Calculated properties

formula & symmetry & system & method & remark & result & expt. \\
\hline
monoclinic Pt$_4$Nb$_3$TaSi$_4$ & Pm & - & DFT-PBEsol & - & density of states within about 0.4 eV of the Fermi level 0.568 states/eV per atom & - \\
monoclinic Sn$_3$GaPt$_2$Ca$_2$ & Cm & - & DFT-PBEsol & - & density of states within about 0.2 eV of the Fermi level 0.324 states/eV per atom & - \\
Cd2Al3GaTe8 & C2 & - & PBEsol0 & - & theoretical smallest direct gap 2.988 eV & - \\
Cd2SnSSe2 & P-3m1 & - & SCAN & - & density of states within about 0.2 eV of the Fermi level 0.072 states/eV per atom & - \\
tetragonal GaIn$_2$PtZr$_4$ & I4/mmm & - & DFT-r2SCAN & - & density of states within about 0.4 eV of the Fermi level 0.658 states/eV per atom & - \\
Cs2ScAlC4O12 & P-1 & - & evGW0@r2SCAN & - & theoretical smallest direct gap 7.512 eV & - \\
trigonal Au$_2$Pd$_2$AgNi & P3m1 & cell parameters taken from NiAgPd$_2$In$_2$ & DFT-PBEsol & - & theoretical band gap 0.00 eV & - \\
TiCrIrZn & F-43m & -3% uniaxial strain along [001], other dimensions held & r2SCAN-L & - & density of states within about 0.2 eV of the Fermi level 0.227 states/eV per atom; mean Fermi velocity 2.149 10⁵ m/s; spin polarisation near the Fermi level -38.93 %; largest spin moment on one atom 3.039 μB; uniaxial stress, positive in tension -8.178 GPa & - \\
rhombohedral In$_3$MgCa$_3$Sr & R$\bar{3}$m & R$\bar{3}$m chemical order, 50% hetero-pairs & DFT-PBEsol & - & volume 28.9 Å³/atom & - \\
Ti5ZnGa2 & I4/mmm & - & DFT-PBEsol & - & density of states within about 0.2 eV of the Fermi level 0.932 states/eV per atom & - \\
BAsH5Br & Cmc21 & - & r2SCAN+rVV10 & - & mean electron mass 0.89 m_e & - \\
monoclinic KNN & Cm & - & DFT-PBEsol & - & bulk modulus 141 GPa & KNaNb2O6 (alloy, Amm2): bulk modulus = 120.3 GPa (98% dense, resonant ultrasound spectroscopy) \\
tetragonal uranium nitride chloride & P4/nmm & [001] axis strained uniaxially by +3% & v2-sregTM & doubtful & density of states within about 0.2 eV of the Fermi level 0.783 states/eV per atom; spin polarisation near the Fermi level 100 % & - \\
Ta2NbVC3 & Cm & - & DFT (LDA) & doubtful: it includes the strain energy of another functional's geometry & energy of formation -0.65 eV/atom & - \\
CdHgZn2Te4 & Pm & -1.2% biaxial strain in the (001) plane & GLLB-SC & - & mean electron mass 0.07 m_e & - \\
hexagonal Al$_3$Ti$_4$ & P6/mmm & [11$\bar{2}$0] axis strained uniaxially by +1% & DFT-PBEsol & - & density of states within about 0.2 eV of the Fermi level 0.598 states/eV per atom; energy relative to the unstrained cell 1.207 meV/atom; uniaxial stress, positive in tension 2.389 GPa & - \\